Simulation summary

## HgPH$_3$ (P2$_1$/m, monoclinic)
HISS+SOC results
calculated smallest direct gap: 2.453 eV
median energy of the optical transitions: 4.740 eV

## (0 1 0) Pb$_3$SnS$_4$ surface (P2$_1$/m, monoclinic), 10.3 Å film
HSEsol results
calculated smallest direct gap: 1.468 eV

## (11$\bar{2}$0) YCuSe$_2$ surface (P3m1, trigonal), 8.1 Å film
N12-SX results
calculated smallest direct gap: 2.576 eV

## (11$\bar{2}$0) B$_4$PAsSb$_2$ surface (R3m, rhombohedral), 8.7 Å film
vdW-DF2 results
calculated smallest direct gap: 0.658 eV

## In2AlP3 (Cmc21), (110) surface, 4.0 Å film
LDA results
calculated smallest direct gap: 2.261 eV

## Cs2CuBrCl6 (I4/mmm), (100) surface, 3.7 Å film
PBEsol results
remark: doubtful: the gap is so narrow that the bands may be crossed or inverted
calculated smallest direct gap: 0.089 eV

## (1 0 0) In$_4$GaP$_5$ surface (I$\bar{4}$m2, tetragonal), 4.1 Å film
PBEsol results
calculated smallest direct gap: 1.410 eV
measured: bulk Ga0.2In0.8P (alloy, F-43m): band gap = 1.54 eV (single crystal, 300 K, direct, absorption)

## (1 0 0) RbBi$_2$Br$_7$ surface (P$\bar{1}$, triclinic), 14.7 Å film
HISS results
calculated smallest direct gap: 3.550 eV

## (1 0 0) Bi$_2$Te$_2$Se surface (P2$_1$/m, monoclinic), 12.3 Å film
optB86b-vdW results
calculated smallest direct gap: 0.513 eV
measured: bulk Bi2Te2Se (kawazulite, rhombohedral tetradymite-type, R-3m): band gap = 0.3 eV (single crystal, 295 K, infrared reflectance with Kramers-Kronig analysis)

## potassium trichloride (P$\bar{1}$, triclinic)
LDA results
calculated smallest direct gap: 2.270 eV

## (0 1 0) LuO$_2$ surface (C2/m, monoclinic), 5.3 Å film
HSE06 results
calculated smallest direct gap: 3.365 eV

## (1 0 0) FeAsSe surface (P2$_1$/c, monoclinic), 10.7 Å film
HISS results
calculated smallest direct gap: 1.472 eV
measured: bulk FeAsSe (arsenopyrite type, P21/c): band gap = 0.6 eV (ceramic, thermal gap, from data at 600-900 K, resistivity versus temperature)

## (1 0 0) Ga$_5$P$_4$Sb surface (I$\bar{4}$, tetragonal), 17.6 Å film
r2SCAN+D3(BJ) results
calculated smallest direct gap: 1.396 eV

## K$_2$S$_2$O$_5$ (P2$_1$/m, monoclinic)
HISS results
calculated smallest direct gap: 5.600 eV

## KIrSe2 (R-3m)
N12-SX results
calculated smallest direct gap: 2.200 eV
hole mass (harmonic mean over directions): 0.836 m_e

## SrSiV2O8 (P-3), (10-10) surface, 13.8 Å film
rVV10 results
calculated smallest direct gap: 2.794 eV